DFT results

| Formula | Space group | Case | Functional | Remark | Theoretical E_gap [eV] | lab value |
|---|---|---|---|---|---|---|
| ordered Hf0.25Zr0.75Pd2 | Immm | - | r2SCAN+SOC | - | 0.00 | - |
| TiNb2TaC4 | Pmmm | - | HSE06 hybrid DFT | - | 0.00 | - |
| Zr2ReRh | P4/mmm | - | DFT (PBEsol) | - | 0.00 | - |
| CaZn2PCl3 | Pm | - | GW (G0W0 from HSE06) | - | 3.79 | - |
| Ta4NiIr7 | C2/m | -2% biaxial strain in the (001) plane | r2SCAN+rVV10+SOC | - | 0.00 | - |
| Mn5Cu | Cmmm | - | PBEsol+DMFT | - | 0.00 | - |
| MgZn2Hg3S5Se | Cm | - | B3PW91 | - | 1.67 | - |
| Ga2AsN | P-4m2 | - | HSE06 hybrid DFT | - | 0.00 | - |
| CdPb3Se2STe | Cm | - | DFT (PBEsol) | - | 0.84 | - |
| MgHgSe2 | I-42d | +1% uniaxial strain along [001] | DFT-LDA | - | 0.64 | - |
| Co3NiAl4 | Im-3m | - | HSEsol | - | 0.00 | - |
| Sr3Bi2 | P-3m1 | - | HSE06 hybrid DFT | - | 0.62 | - |
| Sr2In2Al2Te5Se3 | P1 | - | HSE06 hybrid DFT | - | 1.73 | - |
| IrPdO4 | Cmmm | - | HSE06 hybrid DFT | - | 0.00 | - |
| Sc3HfZr2Ni6 | C2/m | - | PBEsol+DMFT | - | 0.00 | - |
| LaTaSe4 | Cmc21 | - | HSE06 hybrid DFT | - | 0.58 | - |
| 2H-MoTe2 | P63/mmc | -0.5% uniaxial strain along [0001] | DD-r2SCANH | - | 1.09 | unstrained MoTe2 (P63/mmc): band gap = 1.0 eV (single crystal, resistivity versus temperature) |
| Cs2RbZn3H9 | R-3m | - | r2SCAN meta-GGA | doubtful: the gap is so narrow that the bands may be crossed or inverted | 0.09 | - |
| SnS2 | Fd-3m | +5.4% shear strain between [001] and [110] | HISS | - | 2.18 | unstrained SnS2 (hexagonal, P-3m1): band gap = 2.22 eV (300 K) |
| NaGeCl3 | R3c | +2.25% biaxial strain in the (0001) plane, other dimensions held | DFT (PBEsol) | - | 3.29 | - |
| Mg2La2Pd | I4/mmm | +3% biaxial strain in the (001) plane | HSE06 hybrid DFT | - | 0.00 | - |
| ordered Ba0.5Sr0.5Te | P4/mmm | at 2 GPa | MVS | - | 2.22 | - |
| A15 Mo3Al | Pm-3n | - | HSE06 hybrid DFT | - | 0.00 | band gap = 0 eV (a metal, no gap) |
| wurtzite silicon carbide | - | +2.4% uniaxial strain along [1-100], other dimensions held | r2SCAN meta-GGA | - | 2.67 | unstrained SiC (2H, P63mc): band gap = 3.3 eV (indirect) |